According to GGA-PBEsol, Hf2O [P-3m1] has a θD from elastic constants of 376.7 K. According to SevenNet-0 (machine-learned potential), ordered Rb0.8Cs0.2H [R-3m] has an arithmetic mean of the Voigt and Reuss shear moduli of 7.12 GPa, a Hill-averaged Young's modulus of 18.52 GPa, a second-order elastic constant C11 of 24.29 GPa, a second-order elastic constant C12 of 10.40 GPa, a second-order elastic constant C13 of 11.07 GPa and a second-order elastic constant C33 of 25.53 GPa. According to r²SCAN, ordered Na2CuI2.5Cl0.5 [C2/m] has an average volume per atom of 29 A^3/atom. According to GW (G0W0@r2SCAN), BeCu2GeS4 [I-4] (-1.5% biaxial strain in the (001) plane) has a strong-absorption edge at α = 10 × 10⁴ cm⁻¹ of 2.649 eV, a reflectance at 589 nm of 25.33 %, a refractive index at 589 nm of 3.026, an extinction coefficient at 589 nm of 0.005, a refractive index at 193 nm of 2.542 and an extinction coefficient at 193 nm of 1.748. According to r²SCAN, Ni6Ag2SnPb11 [Pm] has an average Ag-site bond length (8 nearest neighbors) of 2.921 Å. According to DD-r2SCANH, Rb2MoOCl5 [I4mm] (-1% biaxial strain in the (110) plane) has a highest spin magnetic moment among all atomic sites of 0.942 μB. At the optB88-vdW level, Mg3Pt2In2 [R-3m] (remark: doubtful: it includes the strain energy of another functional's geometry) shows a formation enthalpy of -0.6 eV per atom. According to vdW-DF-cx, Ruddlesden-Popper distrontium titanate (+1.5% biaxial strain in the (001) plane) (remark: doubtful: the differences between the cells may be largely numerical noise or rounding) has an electron band mass of 0.61 m_0. According to PBEsol+DMFT, Mo2Ag2NiAl3 [P4mm] has a largest paramagnetic-state d-shell local moment at long times of 0.618 μB, a largest unscreened (instantaneous) d-shell local moment of 1.901 μB and a quasiparticle mass renormalisation of 1.503. At the r²SCAN level, Ba2NiCu3Si2 [P3m1] shows a K0 of 68 GPa. According to r2SCAN+D3(BJ)-ATM, ordered In0.5Ga0.5P0.25Sb0.75 [R-3m] (remark: doubtful) has a near-Fermi-level density of states (DOS, window half-width ≈ 0.2 eV) of 0.483 states/eV per atom. According to HSE06+D3, BiSb3S2Se2Te2 [Pm] has an average volume per atom of 29 A^3/atom. According to r²SCAN, Cd3ZnS3Se [P4/mmm] has a reflectance at 589 nm of 27.92 %, a refractive index at 589 nm of 3.240, an extinction coefficient at 589 nm of 0.037, a refractive index at 193 nm of 1.524 and an extinction coefficient at 193 nm of 1.988. At the HSE06 level, Li4HF3 [Pm-3m] shows an average volume per atom of 8 A^3/atom. At the GW (G0W0@r2SCAN) level, RbSr2BiO5 [Immm] shows a calculated direct band gap of 3.355 eV. According to r²SCAN, Cu2AuSn [P4/mmm] has an average volume per atom of 16 A^3/atom. At the r²SCAN level, ordered Zr1.5Ti0.5CIn [P3m1] shows a formation enthalpy of -0.8 eV per atom. According to HSE06, Ag8Ni [I4/mmm] has a near-Fermi-level density of states (DOS, window half-width ≈ 0.2 eV) of 0.250 states/eV per atom. According to r2SCAN+D3(BJ), C6H10O6 [C2] (at 4 GPa) has an average volume per atom of 8 A^3/atom. In experiments on C6H10O6 (C2) at ambient pressure, the volume is 9.23 Å³/atom (296 K, diffraction). According to GGA-PBEsol, MnNi2Ga3 [P4/mmm] (remark: not the ground state) has a second-order elastic constant C33 of 187.3 GPa, a second-order elastic constant C44 of 100.2 GPa, a highest Γ-point phonon frequency of the simulation cell of 262.4 cm-1, a highest spin magnetic moment among all atomic sites of 2.262 μB, a Poisson's ratio (Hill) of 0.327 and a longitudinal wave velocity of the polycrystalline aggregate of 5.392 km/s. At the MGGAC level, dialuminium titanium pentaoxide (Al2TiO5) [Pnnm] (+2% biaxial strain in the (010) plane) shows a calculated electronic band gap of 4.5 eV. According to r²SCAN, Rh2Ni3 [Immm] (+1.5% biaxial strain in the (001) plane) has a near-Fermi-level density of states (DOS, window half-width ≈ 0.2 eV) of 1.022 states/eV per atom and a spin polarization near EF of -62.92 %. According to MS-PBEl, Na3SbF6 [R3] has an electron band mass of 1.20 m_0. At the BEEF-vdW level, LaNiSb [P63/mmc] shows an average volume per atom of 24 A^3/atom.